We ran SevenNet-l3i5 (machine-learned potential) on a neutral O interstitial in diamond cubic Si (space group Fd-3m) (32-atom cell, from the pure elements) and found that its energy of formation is -1.87 eV.
When the (001) face of Ti₂SiGe₃ (space group No. 13) (d_slab = 8.7 Å) is calculated with PBE (remark: doubtful: it includes the strain energy of another functional's geometry), the γ_surf is 1.50 J/m2.
We ran PBEsol on Ni₄SiGe₃ (space group No. 6) and found that its D(E) averaged from about 0.4 eV below to about 0.4 eV above EF is 0.329 states/eV per atom.
When Fe3Si (Fm-3m) is measured, the saturation moment per atom is 1.2 μB (saturation magnetization). We ran r2SCAN on D03 Fe₃Si and found that its net spin moment is 1.63 μ_B/atom.
Experiment gives SnO2 (P42/mnm) an ionisation energy of 8.6 eV. We ran HSE06@PBE on the (001) face of α-PbO2-type SnO₂ (d_slab = 5.3 Å) and found that its VBM depth below vacuum is 8.71 eV.
We ran PBE on RbAlHf2S4O2 (space group Cmmm) and found that its mean nearest-neighbor distance dNN(S) is 2.410 Å.
When CoIr₃ (space group No. 221) is calculated with PBEsol, the density is 20.04 g/cm^3, the average distance from each atom to its closest neighbor is 2.651 Å, the a-axis lattice constant is 3.749 Å, the average distance from Ir to its 12 nearest neighbors is 2.651 Å and the average distance from Co to its 12 nearest neighbors is 2.651 Å.
When WTeO6 (space group P21) is calculated with PBEsol, the electron effective mass is 0.61 m0.
When Ga₃Sc₂AlPN₅ (space group No. 143) is calculated with MACE-MPA-0 (machine-learned potential), the bulk modulus B is 102 GPa.
When Au3Cu5Sn8 (space group P2/m) is calculated with r2SCAN, the E_f is -0.05 eV atom⁻¹.
In the lab, GaS (P63/mmc) shows a volume of 21.57 Å³/atom (diffraction). We ran PBE+D3(BJ) on GaS (space group No. 166) and found that its volume per atom is 21.8 Å^3/atom.
When PdNi (space group No. 12) is calculated with PBEsol, the D(E) averaged from about 0.4 eV below to about 0.4 eV above EF is 1.446 states/eV per atom, the spin polarization around the Fermi energy is -57.06 % and the largest atomic spin magnetic moment is 0.818 μB.
We ran MACE-MPA-0 (machine-learned potential) on Zr6CoInSb (space group P-62m) and found that its E_f is -0.43 eV atom⁻¹.
When the V_{Na}[0] defect (next to 3 Cl and 3 I) in Na₃ClI₂ (space group No. 164) (24-atom supercell) is calculated with PBE (remark: doubtful: the moment doesn't fit the electron count, so bands are partly filled on this k-mesh), the total spin moment ms of the cell is 0.554 μB and the largest atomic spin magnetic moment is 0.103 μB.
We ran r2SCAN on the (11-20) face of HfSiC₂ (space group No. 160) (d_slab = 9.8 Å) and found that its γ_surf is 1.54 J/m2.
We ran MS2 on the (010) surface of InGa2As3 (space group Imm2) (18.3 Å film) and found that its electron affinity (EA) is 4.27 eV.
When a neutral Se vacancy (site 3 of 3) in a sheet of WSSe (27-atom cell) is calculated with PBEsol (remark: doubtful), the VBM depth below vacuum is 5.57 eV.
When the (100) face of AgAl₅ (space group No. 12) (d_slab = 7.1 Å) is calculated with PBE, the average distance from each atom to its closest neighbor is 2.846 Å, the geometric slab thickness excluding atomic radii is 4.846 Å and the shortest interatomic distance is 2.843 Å.
When the (100) face of MnP-type NiSi (space group No. 62) (d_slab = 5.1 Å) is calculated with PBE, the D(E) averaged from about 0.2 eV below to about 0.2 eV above EF is 0.731 states/eV per atom.
When SiO2 (P42/mnm) is measured, the optical gap is 8.75 eV (single crystal, 290 K, optical absorption threshold). We ran r2SCAN+rVV10 on stishovite (SiO₂) (space group No. 136) and found that its calculated energy band gap is 6.56 eV.
We ran HSE06@PBE on a sheet of CdI2-type HfS₂ (2-layer stack) and found that its VBM depth below vacuum is 6.92 eV.
In experiments on ZnTe (F-43m), the longitudinal speed of sound is 3.8 km/s (298 K) and the Debye temperature is 225 K (from low-temperature elastic constants, on a single crystal). We ran Stillinger-Weber (force field) on ZnTe and found that its longitudinal sound velocity vl (polycrystalline) is 3.712 km/s, its S-wave velocity of the polycrystalline material is 1.882 km/s and its θD from the mean sound velocity is 205.8 K.
When the (010) face of Ta₂WMoSi₈ (space group No. 35) (d_slab = 12.0 Å) is calculated with r2SCAN, the γ_surf is 2.23 J/m2.
We ran PBEsol on the (001) face of ZrB₁₂ (space group No. 225) (d_slab = 3.7 Å) and found that its D(E) averaged from about 0.2 eV below to about 0.2 eV above EF is 0.497 states/eV per atom.